DFT results

[RPBE] ordered Sc0.5In0.5N [P4/mmm] (remark: without LO-TO splitting): highest phonon wavenumber at q = 0 (without LO–TO splitting) = 481 cm-1
[GGA-PBEsol] ZrCrN2 [P4/mmm] (remark: without LO-TO splitting): highest phonon wavenumber at q = 0 (without LO–TO splitting) = 570 cm-1
[LDA] RuAl2 [I4/mmm], at 5 GPa (remark: without LO-TO splitting): highest phonon wavenumber at q = 0 (without LO–TO splitting) = 470 cm-1
[LDA] Cs2SnI6 [Fm-3m] (remark: without LO-TO splitting): highest phonon wavenumber at q = 0 (without LO–TO splitting) = 165 cm-1
[PET-MAD-S 1.6 (machine-learned potential)] HfSSe, sheet (remark: without LO-TO splitting): highest phonon wavenumber at q = 0 (without LO–TO splitting) = 304 cm-1
[GGA-PBE] Zr3Sn [Fm-3m] (remark: without LO-TO splitting): highest phonon wavenumber at q = 0 (without LO–TO splitting) = 174 cm-1
[MACE-MPA-0 (machine-learned potential)] NaScZr2O6 [Amm2] (remark: without LO-TO splitting): highest phonon wavenumber at q = 0 (without LO–TO splitting) = 796 cm-1
[PET-OMAD-S (machine-learned potential)] CrMoO6 [P4mm] (remark: without LO-TO splitting): highest phonon wavenumber at q = 0 (without LO–TO splitting) = 1047 cm-1
[rigid-ion Morse (force field)] NiO [P42/mmc] (remark: without LO-TO splitting): highest phonon wavenumber at q = 0 (without LO–TO splitting) = 782 cm-1 [experiment: NiO (R-3m): highest zone-centre phonon 398.6 cm⁻¹ (295 K, infrared reflectivity)]
[PET-MAD-S 1.6 (machine-learned potential)] GeSi3O8 [Cmmm], +3% biaxial strain in the (010) plane, other dimensions held (remark: without LO-TO splitting): highest phonon wavenumber at q = 0 (without LO–TO splitting) = 864 cm-1
[GFN1-xTB (tight binding)] TiMo3Se8 [P-6m2] (remark: doubtful: it relaxed to a cell whose proportions differ from the given one's by over 8%; without LO-TO splitting): highest phonon wavenumber at q = 0 (without LO–TO splitting) = 288 cm-1
[MACE-MPA-0 (machine-learned potential)] CdZnSnO4 [Imma] (remark: without LO-TO splitting): highest phonon wavenumber at q = 0 (without LO–TO splitting) = 562 cm-1
[GGA-PBEsol] RbHSO4 [P2_1/c] (remark: without LO-TO splitting): highest phonon wavenumber at q = 0 (without LO–TO splitting) = 2366 cm-1
[SevenNet-l3i5 (machine-learned potential)] CaAu2Si2 [I4/mmm] (remark: without LO-TO splitting): highest phonon wavenumber at q = 0 (without LO–TO splitting) = 436 cm-1
[rigid-ion Morse (force field)] Li6ZnO4 [P4_2/nmc], (001) biaxial strain, ε_∥ = +1.5%, ε_⊥ = 0 (remark: without LO-TO splitting): highest phonon wavenumber at q = 0 (without LO–TO splitting) = 696 cm-1
[LDA] CoP6Te2 [P-62m] (remark: without LO-TO splitting): highest phonon wavenumber at q = 0 (without LO–TO splitting) = 331 cm-1
[MACE-MPA-0 (machine-learned potential)] IrCo3Si4 [R3] (remark: without LO-TO splitting): highest phonon wavenumber at q = 0 (without LO–TO splitting) = 415 cm-1
[GGA-PBE] rock salt LaP [Fm-3m], (001) biaxial strain, ε = -2.4% (remark: without LO-TO splitting): highest phonon wavenumber at q = 0 (without LO–TO splitting) = 199 cm-1
[PET-OMat-S (machine-learned potential)] LaYO3 [P3m1], under an applied pressure of 5 GPa (remark: without LO-TO splitting): highest phonon wavenumber at q = 0 (without LO–TO splitting) = 496 cm-1
[GGA-PBEsol] B2 CuPd [Pm-3m], -1% biaxial strain in the (001) plane (remark: without LO-TO splitting): highest phonon wavenumber at q = 0 (without LO–TO splitting) = 228 cm-1
[SevenNet-l3i5 (machine-learned potential)] Zn6S3Se2Te [P4/mmm] (remark: without LO-TO splitting): highest phonon wavenumber at q = 0 (without LO–TO splitting) = 188 cm-1
[GGA-PBEsol] cubic diamond (C), shear strain of +3.6% between the [110] and [001] directions (remark: without LO-TO splitting): highest phonon wavenumber at q = 0 (without LO–TO splitting) = 1356 cm-1 [experiment: unstrained C (diamond, Fd-3m): highest zone-centre phonon 1332 cm⁻¹ (single crystal, T2g, Raman)]
[PET-OMat-S (machine-learned potential)] SrNaIn2 [Fm-3m], uniaxially strained by -0.8% along [110] (remark: without LO-TO splitting): highest phonon wavenumber at q = 0 (without LO–TO splitting) = 143 cm-1
[PET-OMat-S (machine-learned potential)] ordered Sc0.6In0.4N [I4/mmm], (001) biaxial strain, ε = -1% (remark: without LO-TO splitting): highest phonon wavenumber at q = 0 (without LO–TO splitting) = 594 cm-1